{"compound": "Zn5CdS5Se", "space_group": "P3m1", "method": "DFT-PBE", "volume [Å³ per atom]": 22}
{"compound": "rhombohedral BaTiO3", "space_group": "R3m", "system": "+2% biaxial strain in the (0001) plane", "expt.": "unstrained BaTiO3 (tetragonal, P4mm): smallest direct gap = 3.05 eV (single crystal, 298 K, from k^2 extrapolation, optical absorption edge)", "method": "GW (G₀W₀@LDA)", "calculated smallest direct gap [eV]": 4.605}
{"compound": "Ruddlesden-Popper Sr2TiO4", "space_group": "I4/mmm", "expt.": "volume = 13.58 Å³/atom (diffraction)", "method": "MACE-MPA-0 (machine-learned potential)", "volume [Å³ per atom]": 14}
{"compound": "AgCuCl2", "space_group": "R3m", "system": "at 3 GPa", "method": "DFT-PBE", "calculated band gap [eV]": 0.4}
{"compound": "TiSi2C3", "space_group": "P3m1", "system": "+2% strain applied along the [0001] axis", "method": "DFT-PBE", "remark": "doubtful: the k-points may have missed a band edge, or a crossing of bands", "mean electron mass [electron masses]": 1.10}
{"compound": "Ga5AlSb6", "space_group": "Cm", "system": "+1.8% shear strain between [010] and [100]", "method": "DFT-PBEsol", "mean distance to the nearest neighbour [Å]": 2.646, "shortest distance from Al to its first shell of neighbours [Å]": 2.657, "longest distance from Al to its first shell of neighbours [Å]": 2.668}
{"compound": "TaB2", "space_group": "P6_3/mmc", "method": "DFT (r2SCAN)", "density of states within about 0.4 eV of the Fermi level [states/eV per atom]": 0.086}
{"compound": "LiBPbO4", "space_group": "I-4", "method": "SevenNet-l3i5+D3(BJ) (machine-learned potential)", "lowest optical phonon at the zone centre (negative if imaginary) [cm⁻¹]": 157.9}
{"compound": "TiSrO3", "space_group": "Amm2", "expt.": "TiSrO3 (isometric, Pm-3m): density = 5.13 g/cm³ (single crystal)", "method": "DFT-PBE", "lattice constant a [Å]": 3.930, "lattice constant b [Å]": 5.592, "lattice constant c [Å]": 5.612, "density [g/cm³]": 4.941, "mean distance to the nearest neighbour [Å]": 2.062, "shortest distance from Sr to its first shell of neighbours [Å]": 2.684}
{"compound": "Mo3TaSe8", "space_group": "P-6m2", "method": "PBE+D3(BJ)", "calculated band gap [eV]": 0.0}
{"compound": "PbZnSeTe", "space_group": "R3m", "method": "HSE06@PBE", "calculated band gap [eV]": 1.4}
{"compound": "TiO2", "space_group": "P3_221", "expt.": "TiO2 (TiO2(B)): band gap = 3.0 eV (n-type)", "method": "HSE03", "calculated band gap [eV]": 4.6}
{"compound": "ψ-In2Au3", "expt.": "a = 4.537, c = 5.659 Å (X-ray diffraction)", "method": "DFT-PBE", "lattice constant a [Å]": 4.695, "lattice constant c [Å]": 5.762, "density [g/cm³]": 12.39, "mean distance to the nearest neighbour [Å]": 2.834, "shortest distance from In to its first shell of neighbours [Å]": 2.811, "longest distance from In to its first shell of neighbours [Å]": 3.407}
{"compound": "ErHF", "space_group": "F-43m", "system": "under an applied pressure of 12 GPa", "method": "PW91+U", "volume [Å³ per atom]": 12}
{"compound": "RuAl2Co", "space_group": "Fm-3m", "system": "at 10 GPa", "method": "DFT (r2SCAN)", "density of states within about 0.2 eV of the Fermi level [states/eV per atom]": 0.349, "mean Fermi velocity [10⁵ m/s]": 6.461}
{"compound": "ordered Mg0.5Zn0.5GeO3", "space_group": "R3", "system": "(0001) plane strained biaxially by +1%", "method": "HSE06@PBE", "calculated smallest direct gap [eV]": 4.812}
{"compound": "Co2Ir", "space_group": "P-3m1", "method": "MACE-MPA-0 (machine-learned potential)", "remark": "not the ground state", "shear modulus (Hill average) [GPa]": 137.0, "Young's modulus (Hill average) [GPa]": 349.3, "elastic constant C11 [GPa]": 492.4, "elastic constant C12 [GPa]": 178.5, "elastic constant C13 [GPa]": 135.7, "elastic constant C33 [GPa]": 445.0}
{"compound": "Ge2In2O5", "space_group": "P-3m1", "method": "rev-vdW-DF2", "volume [Å³ per atom]": 14}
{"compound": "Al3AsSb2", "space_group": "P3m1", "system": "+1.5% uniaxial strain along [11-20]", "method": "DFT-PBE", "mean transverse strain [%]": -0.357}
{"compound": "NiCo2Fe3", "space_group": "P4/mmm", "system": "(001) plane strained biaxially by +3%, remaining dimensions unchanged", "method": "PET-OMat-S (machine-learned potential)", "energy relative to the unstrained cell [meV/atom]": 22.27, "mean in-plane stress, positive in tension [GPa]": 9.918}
{"compound": "Al5Ga2As7", "space_group": "C2", "system": "ordered C2 structure with 48% unlike-atom pairs", "method": "GFN1-xTB (tight binding)", "volume [Å³ per atom]": 22}
{"compound": "ZnCd2CuO4", "space_group": "P3m1", "method": "MACE-MPA-0 (machine-learned potential)", "remark": "without LO-TO splitting", "top optical phonon [cm⁻¹]": 494}
{"compound": "ordered ScIn0.5Ga0.5O3", "space_group": "P-6m2", "method": "MACE-MPA-0 (machine-learned potential)", "bulk modulus [GPa]": 162}
{"compound": "ordered Al1.5Ga0.5O3", "space_group": "R-3", "system": "(0001) plane strained biaxially by -2%", "method": "PET-MAD-S 1.6 (machine-learned potential)", "volume [Å³ per atom]": 9}
{"compound": "Pb2ZrTiO6", "space_group": "Fm-3m", "system": "at 2.5 GPa", "method": "DFT (r2SCAN)", "enthalpy relative to the P4/mmm structure [meV/atom]": -22.80}
{"compound": "GaInZn3O6", "space_group": "R3m", "system": "-1.5% strain applied along the [0001] axis", "expt.": "unstrained GaInZn3O6 (R-3m): electron mass = 0.2 m_e (Seebeck coefficient against carrier density)", "method": "DFT-PBE", "mean electron mass [electron masses]": 0.17}
{"compound": "CdSiCSe", "space_group": "P3m1", "method": "MACE-MPA-0 (machine-learned potential)", "remark": "without LO-TO splitting", "top optical phonon [cm⁻¹]": 710}
{"compound": "MoTi2CN2", "space_group": "P-3m1", "method": "MACE-MPA-0 (machine-learned potential)", "energy of formation [eV per atom]": -1.1}
{"compound": "HfZrO4", "space_group": "Pban", "method": "HSE06@PBE", "calculated smallest direct gap [eV]": 6.348}
{"compound": "Si2GeSn", "space_group": "Pmm2", "method": "DFT (LDA)", "remark": "without LO-TO splitting", "top optical phonon [cm⁻¹]": 453}
{"compound": "WMn3P2As2", "space_group": "Pm", "method": "PET-OMat-S (machine-learned potential)", "lowest optical phonon at the zone centre (negative if imaginary) [cm⁻¹]": 127.5}
{"compound": "rhombohedral Sb", "space_group": "R-3m", "system": "at 1.5 GPa", "method": "LDA (VWN)", "remark": "doubtful: the k-mesh, or the interpolation on it, may be too coarse", "density of states within about 0.2 eV of the Fermi level [states/eV per atom]": 0.083}